DFT results

We ran PET-OMat (a learned potential that was trained on PBE), at its own relaxed structure and not DFT's on NiAs-type PtSn (P63/mmc) and found that its heat of formation is -0.58 eV/atom. Experimentally, it has a formation enthalpy of -117.2 kJ/mol (298 K, direct calorimetry).

We ran HSE06+D3 on CoP (Pnma) and found that its C$_{33}$ is 364 GPa, its C$_{44}$ is 125 GPa and its C$_{66}$ is 149 GPa.

When AlSb (F$\bar{4}$3m) is calculated with PBE+D3, the static dielectric constant ε$_{0}$ is 12.9. Experimentally, it has a static permittivity of 12.04.

We ran DFT (PBEsol) on Tb3Fe5O12 (Ia-3d) and found that its a-axis lattice constant is 12.268 Å. Experimentally, it has a = 12.436 Å (garnet, 298 K).

When Fe$_{2}$As (P4/nmm) is calculated with PBEsol, Reuss's bound at 300 K, on the crystal relaxed again in that, the bulk modulus K is 153 GPa. Experimentally, it has a bulk modulus of 168.6 GPa (high-pressure synchrotron X-ray diffraction).

We ran vdW-DF3-opt2 on hcp Dy (P63/mmc) and found that its polycrystalline shear modulus G is 25.7 GPa, its E$_{iso}$ is 64.4 GPa, its isotropic Poisson ratio ν is 0.251, its C$_{11}$ is 74.6 GPa, its C$_{12}$ is 22.6 GPa and its C$_{13}$ is 26.5 GPa. As measured, Dy (P63/mmc) has a shear modulus of 25.4 GPa (hcp), a Young's modulus of 61.4 GPa (hcp, 298 K), a Poisson's ratio of 0.245 (A3 (hcp)), a C11 of 74.66 GPa (α, hcp, single crystal, 298 K, adiabatic), a C12 of 26.16 GPa (hexagonal, single crystal, 298 K) and a C13 of 22.33 GPa (hexagonal, single crystal, 298 K).

When Heusler Mn2VAl (Fm-3m) is calculated with r2SCAN+D3, the total magnetic moment per atom is 1.03 μB per atom. In the lab, it shows a saturation moment per atom of 0.475 μB (4.2 K, magnetisation).

When AlB2-type ErSi$_{2}$ is calculated with optB86b-vdW, the a-axis lattice constant is 4.086 Å and the c lattice constant is 3.834 Å. Experiment gives it a = 3.78 Å (hexagonal).

We ran r2SCAN meta-GGA on rock-salt MnO and found that its atomic volume is 10.8 Å3/atom. When it is measured, the volume is 10.97 Å³/atom (diffraction).

We ran rVV10 on Ca$_{2}$MgSi$_{2}$O$_{7}$ (P$\bar{4}$2$_{1}$m) and found that its polycrystalline shear modulus G is 38.3 GPa, its E$_{iso}$ is 101 GPa, its isotropic Poisson ratio ν is 0.319, its C$_{11}$ is 151 GPa, its C$_{12}$ is 84.1 GPa and its C$_{13}$ is 52.4 GPa. Measurements on it find a C11 of 175 GPa (295 K, piezoelectric resonance) and a C13 of 66 GPa (295 K, piezoelectric resonance).

When BaH$_{2}$ (Pnma) is calculated with MS2, the a-axis lattice constant is 6.793 Å, the b is 4.146 Å and the c lattice constant is 7.822 Å. Experiment gives it a = 6.81, b = 4.168, c = 7.87 Å (powder X-ray diffraction, on the paper's own axes).

When spinel Sn$_{3}$N$_{4}$ is calculated with optB86b-vdW, the a-axis lattice constant is 9.091 Å. In the lab, Sn3N4 (Fd-3m) shows a = 9.037 Å (powder, neutron diffraction).

We ran r2SCAN+D4 on orthorhombic Ru$_{2}$Si$_{3}$ and found that its heat of formation is -0.65 eV/atom.

When Mn$_{3}$B$_{4}$ (Immm) is calculated with PET-OMATPES (a learned potential that was trained on r2SCAN), at its own relaxed structure and not DFT's, the heat of formation is -0.43 eV/atom. As measured, Mn3B4 (Immm) has a formation enthalpy of -236.4 kJ/mol (orthorhombic, 298 K).

We ran r2SCAN meta-GGA on Heusler Pd2HfAl (Fm-3m) and found that its a-axis lattice constant is 6.390 Å. When it is measured, a = 6.373 Å (polycrystal, powder X-ray diffraction).

When wolframite-type MnMoO$_{4}$ (P2/c) is calculated with PBE0, the a-axis lattice constant is 4.812 Å, the b is 5.794 Å, the c lattice constant is 4.930 Å and the lattice angle β is 90.64 °.